First-principles data

When Al2PSb (space group P-4m2) (at a pressure of 2 GPa) is calculated with GW (G0W0 from LDA), the computed band gap is 1.02 eV. When aluminum antimonide is calculated with DFT (LDA), the computed band gap is 1.12 eV. Measurements on it find a band gap of 1.58 eV (zincblende, 300 K). When zinc-blende boron phosphide (space group F-43m) (+3.38% shear deformation between [110] and [001]) is calculated with GW (G0W0 from PBE), the computed band gap is 1.69 eV. In the lab, unstrained BP (zinc blende, F-43m) shows a band gap of 2.0 eV. When hcp Cd (space group P63/mmc) (+0.75% biaxial strain in the (10-10) plane) is calculated with DFT-r2SCAN, the computed band gap is 0.00 eV. Experimentally, unstrained Cd (P63/mmc) has a band gap of 0 eV (a metal, no gap). We ran vdW-DF-C09 on NbC (space group P-6m2) and found that its computed band gap is 0.00 eV. As measured, NbC (Fm-3m) has a band gap of 0 eV (a metal, no gap). When inverse perovskite Sr3NSb (at a pressure of 2 GPa) is calculated with mBJ, the computed band gap is 0.70 eV. Experiment gives Sr3NSb (Pm-3m) at ambient pressure a band gap of 1.15 eV (powder, diffuse reflectance). We ran LDA (VWN) on θ-TaN (space group P-6m2) (+1.5% uniaxial strain along [1-100]) and found that its computed band gap is 0.00 eV. In experiments on unstrained TaN (ε, hexagonal B35), the band gap is 0 eV (a metal, no gap). When cubic lithium sulfide is calculated with GW (G0W0 from PBE), the computed band gap is 5.10 eV. We ran DFT-PBEsol on cubic distrontium silicide and found that its computed band gap is 0.24 eV. We ran DFT-r2SCAN on AlCu3 (space group P-6m2) (in the unit cell of NiCu3) and found that its computed band gap is 0.00 eV. When In4P3As (space group P-43m) is calculated with PBE0, the computed band gap is 1.68 eV. When Al2PAs (space group P3m1) (-1.2% biaxial strain parallel to (11-20)) is calculated with DFT-r2SCAN, the computed band gap is 1.84 eV. When NbGeSb (space group P4/nmm) is calculated with DFT-PBEsol, the computed band gap is 0.00 eV. When PdB (space group Pnma) (in the unit cell of CoB) is calculated with DFT-PBEsol, the computed band gap is 0.00 eV. We ran LAK on TaAl2 (space group Fmmm) (in the unit cell of TaW2) and found that its computed band gap is 0.00 eV. When AlB2N2P (space group I-4m2) is calculated with WC, the computed band gap is 0.87 eV. We ran DFT-r2SCAN on VNb2CN2 (space group P-6m2) (in the unit cell of TaNb2CN2) and found that its computed band gap is 0.00 eV. When SrGaSnH (space group P3m1) (+1.5% uniaxial strain along [0001]) is calculated with DFT-PBEsol, the computed band gap is 0.43 eV. When cadmium telluride ((001) in-plane biaxial strain of +2%, no out-of-plane cell relaxation) is calculated with RPBE, the computed band gap is 0.74 eV. Experiment gives unstrained CdTe (β, F-43m) a band gap of 1.44 eV (300 K). When rutile tin dioxide is calculated with PBE0, the computed band gap is 3.48 eV. When it is measured, the band gap is 3.5 eV (n-type electrode). When rutile-type rhodium dioxide is calculated with DFT-PBEsol, the computed band gap is 0.00 eV. When Pb2ZnSe2Te (space group I4/mmm) (in the unit cell of Pb2SnSe2Te) is calculated with DFT-PBEsol, the computed band gap is 0.00 eV. When ZnSiN2 (space group P3m1) (-1% biaxial strain in the (0001) plane) is calculated with DFT-PBEsol, the computed band gap is 0.84 eV. We ran HSE06@PBE on GaYN2 (space group P-4m2) and found that its computed band gap is 1.57 eV.